At the PBE0@PBE level, ilmenite-type SnCdO3 shows a computed Eg (direct) of 3.467 eV. In experiments on it, the band gap is 3.07 eV (ilmenite).
According to r2SCANh, orthorhombic ZrSiO4 [Imm2] has a computed largest energy gap near the Fermi level of 6.272 eV and a computed ε(lowest unoccupied) − ε(highest occupied) of 6.272 eV. Measurements on ZrSiO4 (I41/amd) find a band gap of 7.1 eV (estimate from synchrotron-excited luminescence spectra).
At the revPBE level, monoclinic InPN2O [Cm] (remark: doubtful) shows a harmonic mean of the directional hole effective masses of 2.338 m_0.
At the rev-vdW-DF2 level, WMoS2Te2 [P-6m2] shows an a-axis lattice constant of 3.344 Å and a length of lattice vector c of 13.20 Å.
At the GGA-PBEsol level, neutral V_Ti in orthorhombic NbTiZrN3 [Imm2] (cell size N_atoms = 30) shows an average DOS within approximately ±0.4 eV of the Fermi level of 0.392 states/eV per atom.
According to GGA-PBE, Mg_Al in orthorhombic BiAlAg6 [Pmm2] (1-in-4 replacement) has an a-axis lattice constant of 4.753 Å, a unit-cell edge length b of 6.397 Å, a length of lattice vector c of 5.091 Å, an avg. dopant–NN distance (12 neighbors) of 2.994 Å and a change in cell volume per atom of 0.346 %.
At the GGA-PBEsol level, a tetragonal AlCo2Ta(110) slab [P4/mmm] (5.9 Å slab) shows an E_vac − EF of 4.53 eV.
At the GGA-PBEsol level, an orthorhombic MoB4(110) slab [Immm] (5.1 Å slab) shows an average distance from each atom to its closest neighbor of 1.805 Å, a geometric slab thickness excluding atomic radii of 3.090 Å and a closest atom–atom distance of 1.689 Å.